{"formula": "GeSiO4", "sg": "Cmmm", "case": "at the lattice parameters of SnSiO4", "xc": "GW (G₀W₀@PBE)", "computed smallest direct gap [eV]": 2.906}
{"formula": "ZrHfO4", "sg": "P-4m2", "xc": "HSE06@PBE", "computed smallest direct gap [eV]": 6.404}
{"formula": "MoW3Se8", "sg": "Pmm2", "case": "external pressure of 3 GPa", "xc": "GLLB-SC", "computed smallest direct gap [eV]": 1.272}
{"formula": "wurtzite SnC", "sg": "P63mc", "xc": "GLLB-SC", "computed smallest direct gap [eV]": 1.193}
{"formula": "CdB2ZrO6", "sg": "R-3", "xc": "GGA-PBEsol", "computed smallest direct gap [eV]": 4.296}
{"formula": "ZnBaSe2", "sg": "P3m1", "case": "external pressure of 2 GPa", "xc": "HSE06@PBE", "computed smallest direct gap [eV]": 1.902}
{"formula": "Li3SI", "sg": "R3", "xc": "WC", "computed smallest direct gap [eV]": 3.419}
{"formula": "Al2BN3", "sg": "P3m1", "case": "external pressure of 8 GPa", "xc": "vdW-DF-cx", "computed smallest direct gap [eV]": 5.002}
{"formula": "ScInSTe2", "case": "2D form, biaxially strained in plane by +1%", "xc": "HSE06 hybrid DFT", "computed smallest direct gap [eV]": 1.835}
{"formula": "CdMgTe2", "sg": "R3m", "case": "-2% (0001) biaxial strain", "xc": "GGA-PBEsol", "computed smallest direct gap [eV]": 1.294}
{"formula": "BiAsSe2Te", "sg": "R3m", "case": "on the lattice of BiSbSe2Te", "xc": "HSE06 hybrid DFT", "computed smallest direct gap [eV]": 0.838}
{"formula": "ZnSe", "sg": "P63mc", "case": "at the lattice parameters of ZnS", "xc": "GGA-PBEsol", "computed smallest direct gap [eV]": 1.720, "lab value": "unstrained ZnSe (F-43m): band gap 2.7 eV (bulk)"}
{"formula": "In2GaAlN4", "sg": "P3m1", "case": "+0.5% biaxial strain in the (0001) plane", "xc": "MS2", "computed smallest direct gap [eV]": 0.519}
{"formula": "AlIn2P2As", "sg": "Imm2", "case": "uniaxial [010] strain of -1%", "xc": "HSE06@PBE", "computed smallest direct gap [eV]": 1.809}
{"formula": "tetragonal GeO2", "case": "uniaxial [001] strain of -0.75%", "xc": "GGA-PBEsol", "computed smallest direct gap [eV]": 1.641, "lab value": "unstrained GeO2 (rutile, P42/mnm): band gap 4.68 eV (10 K, optical absorption)"}
{"formula": "Sc5AlN6", "sg": "C2/m", "case": "+0.8% biaxial strain in the (001) plane", "xc": "GGA-PBE", "computed smallest direct gap [eV]": 0.700}